DFT results

Compound & Symmetry & System & Method & Remark & Result & experiment \\
\hline
lithium tantalum oxide (Li$_7$TaO$_6$) & R3 & biaxially strained by +1.5% in the (0001) plane & DFT (PBEsol) & doubtful: the differences between the cells may be largely numerical noise or rounding & effective mass of electrons 2.42 m0 & - \\
Fe-Co-Pt-Ni compound Fe$_6$Co$_6$PtNi & P4mm & uniaxial [100] strain of +1.5% & DFT (PBE) & - & density of states within about 0.4 eV of the Fermi energy 0.850 states/eV per atom; spin polarisation in the vicinity of the Fermi level -59.70 %; largest on-site spin moment 2.811 μB; strain energy per atom 0.906 meV atom⁻¹; uniaxial stress (+ tensile, − compressive) 1.641 GPa & - \\
sodium manganese fluoride (NaMnF$_3$) & Pm$\bar{3}$m & - & DFT (PBE) & doubtful & orientationally averaged effective hole mass (harmonic average) 2.806 m0 & - \\
α-SnSe & Pnma & - & r²SCAN+rVV10 & - & mean atomic volume 27.2 Å³/atom & SnSe (Fm-3m): volume 27.27 Å³/atom (diffraction) \\
thallium carbide (Tl$_4$C$_3$) & R$\bar{3}$m & - & MS2 & - & calculated band gap 0.00 eV & - \\
Pb2OSe & P-4m2 & on the lattice of Pb2OS & rev-vdW-DF2 & - & calculated band gap 0.00 eV & - \\
InS & Pnnm & +3.6% biaxial strain in the (100) plane, other dimensions held & DFT-LDA & - & calculated E$_g$^dir 1.281 eV & unstrained InS (orthorhombic, Pnnm): smallest direct gap 2.58 eV (single crystal, 10 K, optical absorption) \\
nickel germanide (Ni$_2$Ge) & P6$_3$/mmc & at a pressure of 15 GPa & PET-OMat-S (machine-learned potential) & - & mean atomic volume 11.0 Å³/atom & - \\
Bi2VAsO8 & I-4 & +0.8% biaxial strain in the (110) plane & PET-OMat-S (machine-learned potential) & - & strain energy per atom 1.028 meV atom⁻¹; ⟨σ$_∥$⟩ (tension positive) 1.521 GPa & - \\
Mn2STe & P21/m & - & DFT (PBE) & - & shortest Mn–neighbor distance in the first coordination shell 2.554 Å; longest Mn–neighbour distance in the first coordination sphere 2.875 Å & - \\
Y$_2$PF$_3$ & Cmmm & at a pressure of 2 GPa & HSE06@PBE & - & calculated band gap 1.84 eV & - \\
strontium zirconium tin oxide (Sr$_2$ZrSnO$_6$) & C2/m & - & DFT (PBE) & - & E$_{form}$ -2.78 eV/atom & - \\
Si2GeN4 & P21/m & - & DFT (PBEsol) & doubtful & effective mass of electrons 0.43 m0 & - \\
ordered AlAs$_{0.75}$Sb$_{0.25}$ & Cm & - & r²SCAN+rVV10 & - & calculated band gap 1.27 eV & - \\
SrCa2F6 & P-3m1 & - & DFT (PBEsol) & - & unit-cell parameter a 3.921 Å; c lattice constant 9.566 Å; crystallographic density D$_x$ 3.674 g/cm3; average nearest-neighbour interatomic distance 2.349 Å; shortest F–neighbor distance in the first coordination shell 2.310 Å; longest F–neighbour distance in the first coordination sphere 2.774 Å & - \\
Cd2LaTaN4 & I-4m2 & at 12 GPa & TPSS & - & density of states within about 0.2 eV of the Fermi energy 0.067 states/eV per atom & - \\
TiHf$_2$CN$_2$ & Imm2 & - & r2SCAN meta-GGA & - & longest N–neighbour distance in the first coordination sphere 2.268 Å & - \\
gallium sulfide (GaS) & F$\bar{4}$3m & - & r2SCAN meta-GGA & - & N(E$_F$) 0.834 states/eV per atom; mean Fermi velocity ⟨v$_F$⟩ 3.706 10⁵ m/s & - \\
CrCs$_4$SbO$_5$ & Cm & - & r2SCAN meta-GGA & - & net magnetic moment μ 0.27 μ_B/atom & - \\
alpha-VSr$_2$O$_4$ & - & biaxially strained by -0.75% in the (110) plane & PET-OMat-S (machine-learned potential) & - & strain energy per atom 1.247 meV atom⁻¹; ⟨σ$_∥$⟩ (tension positive) -1.926 GPa & - \\
ordered W$_{0.5}$Mo$_{0.5}$S$_2$ & - & isolated sheet, uniaxially strained in-plane by +1.5%, normal to a shortest lattice vector & DFT (PBEsol) & - & in-plane lateral strain -0.307 % & - \\
double perovskite CuSr$_2$TeO$_6$ & - & biaxially strained by +0.8% in the (001) plane & r2SCAN meta-GGA & - & unit-cell parameter a 5.467 Å; c lattice constant 8.461 Å; crystallographic density D$_x$ 6.072 g/cm3; average nearest-neighbour interatomic distance 2.076 Å; shortest O–neighbor distance in the first coordination shell 1.913 Å; longest O–neighbour distance in the first coordination sphere 1.994 Å & unstrained CuSr2TeO6 (I4/m): a = 5.431, c = 8.466 Å (diffraction) \\
orthorhombic LaScO3 & Pnma & - & DFT (PBEsol) & - & mean atomic volume 13.1 Å³/atom & volume 13.31 Å³/atom (diffraction) \\
hexagonal Sb$_2$Ge$_2$Te$_5$ & P$\bar{3}$m1 & - & rev-vdW-DF2 & - & E$_{form}$ -0.11 eV/atom & formation enthalpy -96.16 kJ/mol (layered tetradymite-like, 298 K, silver-saturated, extrapolated from 455-505 K, EMF of galvanic cells) \\